DFT results

We ran r²SCAN on a slab cut parallel to the (010) plane of AgAlTe2 (silver aluminum ditelluride) (roughly 9 Å in thickness, a {110} face of the cubic parent, outermost tellurium substituted with selenium) and found that its CBM depth below vacuum is 4.13 eV.
We ran revM06 on SrBeAsH (P4/nmm, No. 129) and found that its theoretical largest Eg near the Fermi energy is 3.056 eV and its theoretical E_gap (HOMO-LUMO) is 3.056 eV.
We ran GGA-PBEsol on Si(Sn) in Cu3Au-type Pt3Sn (doped with 12.5% silicon) and found that its density of electronic states g(E) within roughly 0.4 eV on either side of the Fermi level is 0.352 states/eV per atom.
We ran HSE06+D3(BJ) on P substituting for S (next to 2 Sn and 1 Ti) in ZrTiSn2S8 (P2/m) (1 in 16) (remark: doubtful: it includes the strain energy of another functional's geometry) and found that its substitution energy is 2.64 eV.
When the (101) surface of Mo4BSi (P4/mcc, No. 124) (5.5 Å thick film) is calculated with DFT-LDA (remark: doubtful: it includes the strain energy of another functional's geometry), the E_surf is 3.03 J m-2.
When a neutral Hf-on-Nb antisite in TiHf2NbC4 (R3m) (32-atom cell) is calculated with r²SCAN+SOC, the density of electronic states g(E) within roughly 0.4 eV on either side of the Fermi level is 0.195 states/eV per atom.
We ran HSE on Cs4CuAgAs2 (C2/m, No. 12) and found that its bulk modulus K is 17 GPa.
When the (100) surface of HfZrSn (P4/nmm, No. 129) (4.1 Å thick film) is calculated with N12, the E_surf is 1.86 J m-2.
We ran GGA-PBEsol on the (110) surface of TaCo5Al4 (P4/mmm, No. 123) (7.9 Å thick film) and found that its density of electronic states g(E) within roughly 0.2 eV on either side of the Fermi level is 0.825 states/eV per atom.
When the (101) surface of ScTiAg4 (P4/mmm, No. 123) (12.8 Å thick film) is calculated with HSE (remark: doubtful: it includes the strain energy of another functional's geometry), the E_surf is 1.45 J m-2.
We ran PET-OMAD-S (machine-learned potential) on Bi substituting for Pb (site 2 of 2) in LiIrPb2O6 (R3) (1 in 8) and found that its substitution energy is -0.56 eV.
When Sn(B) in chalcopyrite CuBS2 (sublattice concentration 1/8) is calculated with AM05 (remark: doubtful: it includes the strain energy of another functional's geometry), the substitution energy is 2.61 eV.
When the (11-20) surface of MgCdS2 (R3m, No. 160) (8.1 Å thick film) is calculated with GGA-PBEsol, the theoretical Eg^dir is 2.287 eV.
When Mg2SeI2 (P-3m1) is calculated with SCAN, the theoretical E_gap is 3.02 eV.
When BaZnGe (Cmcm) is calculated with r²SCAN, the mean atomic volume is 27.6 Å³ per atom. When BaZnGe (P63/mmc) is measured, the volume is 27.68 Å³/atom (diffraction).
We ran r²SCAN on neutral V(Pd) (site 2 of 3) in Mn2Pd5Sb (Pbam, No. 55) (32 atoms per supercell) and found that its density of electronic states g(E) within roughly 0.4 eV on either side of the Fermi level is 0.360 states/eV per atom, its net spin magnetic moment per cell is 0.076 μB and its largest on-site spin moment is 4.275 μB.
We ran GGA-PBEsol on Na2MnSnSe4 (I-4) and found that its theoretical largest Eg near the Fermi energy is 0.775 eV and its theoretical E_gap (HOMO-LUMO) is 0.775 eV.
We ran r²SCAN-L on Sb substituting for Sn in Ti5Ga2Sn (Fmmm) (1 in 4) and found that its density of electronic states g(E) within roughly 0.4 eV on either side of the Fermi level is 1.244 states/eV per atom.
When neutral In(P) (next to 4 Ga) in InGa3P3Sb (Pm, No. 6) (pure-element reservoirs, 32-atom supercell) is calculated with DFT-LDA (remark: doubtful: it includes the strain energy of another functional's geometry), the formation energy is 1.54 eV.
When Cl(Se) in Zr3Ti3CoSe2 (P-62m, No. 189) (doped with 16.7% chlorine) is calculated with GGA-PBEsol, the density of electronic states g(E) within roughly 0.4 eV on either side of the Fermi level is 0.822 states/eV per atom.
We ran LAK on an ultrathin sheet of HfSnS4 and found that its ionization energy is 7.23 eV.
We ran r²SCAN on H(N) in WC-type tantalum(III) nitride (doped with 5.56% hydrogen) and found that its a is 2.939 Å, its unit-cell parameter c is 2.884 Å, its average bond length at the dopant site (6 nearest neighbors) is 2.238 Å and its change in average atomic volume is 0.179 %.
We ran GGA-PBEsol on neutral V(Ga) (site 2 of 3) in Ba2PtZn3Ga4 (P-4m2, No. 115) (30 atoms per supercell) and found that its density of electronic states g(E) within roughly 0.4 eV on either side of the Fermi level is 0.498 states/eV per atom.
We ran HISS on the (10-10) surface of Mg2ScPd2 (P-3m1, No. 164) (11.7 Å thick film) and found that its theoretical E_gap is 0.00 eV.